Compound  Symmetry  Case  Method  Remark  Result  experiment
Rb2MgGeTe4  I-42m  -  PBEsol  without LO-TO splitting  highest-frequency Γ mode without LO–TO splitting 261 cm^-1  -
Sc5Rh  C2/m, monoclinic  -  PBEsol  -  density of states within about 0.2 eV of the Fermi energy 1.277 states/eV per atom; GH 36.99 GPa; isotropic Young's modulus in the Voigt–Reuss–Hill (VRH) scheme 93.99 GPa; isotropic Poisson ratio (VRH) 0.271; vL (polycrystal) 5.243 km s⁻¹; polycrystalline transverse sound velocity 2.941 km s⁻¹  -
LaTaO4  C2/m  -  PBEsol  -  mean atomic volume 16.5 A^3/atom  LaTaO4 (Cmc21): volume = 13.63 Å³/atom (diffraction)
chalcostibite copper antimony disulfide  -  -2.4% equibiaxial strain in (001), other strain components zero  DD-r2SCANH  -  calculated bandgap 1.64 eV  unstrained CuSbS2 (Pnma): band gap = 1.5 eV (approximate)